Calculated properties

Compound, Symmetry, System, Functional, Remark, Result, expt.
CdHgSTe, "R3m, rhombohedral", "(11-20) surface, 8.7 Å thick film", PW91, -, ionization potential 5.32 eV, -
beta-sodium borohydride, "P42/nmc, tetragonal", "(001) surface, 11.6 Å thick film", PBEsol, -, distance between the film's outermost nuclei 10.33 Å; shortest distance between two atoms 1.231 Å, -
sylvite (potassium chloride), -, "(001) surface, 9.4 Å thick film", PBE, -, electron affinity 1.22 eV, KCl (Fm-3m): electron affinity 0.413 eV
Cu2Al3, "P-1, triclinic", -, PBEsol, -, density of states within about 0.4 eV of the Fermi level 0.321 states/eV per atom, -
Si7Ge, Cm, "neutral Si-on-Ge antisite, 32-atom cell, Si-rich", optB88-vdW, doubtful: it includes the strain energy of another functional's geometry, formation energy 0.15 eV, -
ordered Sb2Se0.5S2.5, "P21/m, monoclinic", "substitutional As impurity at the Se site (AsSe), substitution level 1/4", PBEsol, -, substitution energy 1.39 eV, -
SnPtSe4, "P-3m1, trigonal", "substitutional N impurity at the Se site (NSe) (next to 3 Pt), substitution level 1/16", PBE, -, density of states within about 0.4 eV of the Fermi level 0.253 states/eV per atom, -
CsTlP2S6, "Imm2, orthorhombic", "(100) surface, 10.6 Å thick film", PBE, -, electron affinity 3.96 eV, -
ordered CdS0.5Se0.5, "R-3m, rhombohedral", -, PBE, -, lattice constant a 3.972 Å; lattice constant c 39.02 Å, -
In2BrI, C2/m, -, PBEsol, -, mean distance from Br to its 5 nearest neighbours 3.183 Å, -
Li6O2ClBr, "P4/mmm, tetragonal", "neutral missing Br atom (VBr), simulation box of 40 atoms", PBEsol, -, net spin moment of the cell 1 μB; largest spin moment on one atom 0.011 μB, -
β-Si3N4, P63/m, -, PET-MAD-S 1.6+D3(BJ) (machine-learned potential), -, volume 10.3 Å³/atom, "volume 10.39 Å³/atom (200 K, diffraction)"
Ta2PdS6, "C2/m, monoclinic", -, WC, -, density of states within about 0.2 eV of the Fermi level 0.148 states/eV per atom, -
AuCuSn2, -, "(10-10) surface slab, ca. 7 Å thick", PBEsol, -, work function 4.27 eV, -
L21 MnCo2Si, -, "(110) surface, 5.8 Å thick film", LDA, -, density of states within about 0.2 eV of the Fermi level 0.846 states/eV per atom; largest spin moment on one atom 2.954 μB, -
rubidium fluoride (RbF), "Fm-3m, cubic", "(001) surface, 13.7 Å thick film", PBEsol, -, ionization potential 5.44 eV, -
IrO2, P42/mnm, -, PBE, -, density of states within about 0.2 eV of the Fermi level 0.482 states/eV per atom, -
BiSb3Te6, "Cm, monoclinic", "neutral missing Sb atom (VSb) (site 3 of 3), 30-atom supercell, referenced to the pure elements", PBE+rVV10L, doubtful: it includes the strain energy of another functional's geometry, formation energy 1.13 eV, -
RuNi, -, "(100) surface slab, around 8 Å thick, {111} surface in the parent cubic setting, substitutional Cu on the outermost Ni sites", LDA, -, work function 5.10 eV, -
In, Im-3m, "(001) surface, 7.4 Å film", LDA+SOC, doubtful, work function 4.31 eV, "In (I4/mmm): work function 4.09 eV (polycrystal, photoelectric effect)"
Ga2AlAs3, P3m1, -, PET-MAD-S 1.6 (machine-learned potential), -, volume 22.8 Å³/atom, -
ordered W0.5Mo0.5Si2, "C2/m, monoclinic", "(100) surface, 3.9 Å thick film", PBEsol, -, work function 4.47 eV, -
rock salt rubidium chloride, "Fm-3m, cubic", "(001) surface, 16.4 Å thick film", HSE06, -, calculated smallest direct gap 6.007 eV, "bulk RbCl (rocksalt, Fm-3m): band gap 8.2 eV (80 K, direct, Γ15(3/2)-Γ1 interband threshold, optical absorption)"
rock salt sodium bromide, "Fm-3m, cubic", "(110) surface, 4.3 Å thick film", PBE+D4, -, surface energy 0.29 J/m2, "NaBr (Fm-3m): surface energy 0.178 J/m² ((001) face, extrapolated to 0 K, cleavage or contact angle)"
Pt3Ni5Ge2Si2, "P3m1, trigonal", "substitutional Zn impurity at the Pt site (ZnPt) (next to 3 Ge, 3 Ni, 3 Pt and 1 Si), doped with 11.1% zinc", PBEsol, -, density of states within about 0.4 eV of the Fermi level 0.380 states/eV per atom, -
In2AlP3, "P3m1, trigonal", "neutral missing P atom (VP) (next to 3 Al and 1 In), simulation box of 24 atoms", PBE, "doubtful: the moment doesn't fit the electron count, so bands are partly filled on this k-mesh", net spin moment of the cell 0.776 μB; largest spin moment on one atom 0.039 μB, -
Ta8C5, "R-3m, rhombohedral", "neutral missing Ta atom (VTa) (4-fold site), simulation box of 26 atoms", r2SCAN, -, density of states within about 0.4 eV of the Fermi level 0.411 states/eV per atom, -
SbNbSe4, "P2/m, monoclinic", -, rVV10, doubtful: it includes the strain energy of another functional's geometry, formation energy -0.43 eV/atom, -
SrVN2, "P21/c, monoclinic", "(010) surface, 3.7 Å thick film", SevenNet-l3i5 (machine-learned potential), -, surface energy 0.71 J/m2, -
InAl3AsSb3, "R3m, rhombohedral", -, PET-OMat-S+D3(BJ) (machine-learned potential), -, elastic constant C44 22.96 GPa; Poisson's ratio (Hill average) 0.290; Vickers hardness (empirical estimate) 3.841 GPa, -
MgZnSe2, P-4m2, -, WC, -, hole mass (harmonic mean over directions) 0.336 m_e; energy of mixing from ZnSe and MgSe in the F-43m structure 17.13 meV/atom, -
CoCuAl, -, "(100) surface slab, roughly 7 Å in thickness, outermost Al sites occupied by Sn", vdW-DF, -, density of states within about 0.2 eV of the Fermi level 0.870 states/eV per atom; spin polarisation near the Fermi level -18.64 %; largest spin moment on one atom 1.302 μB, -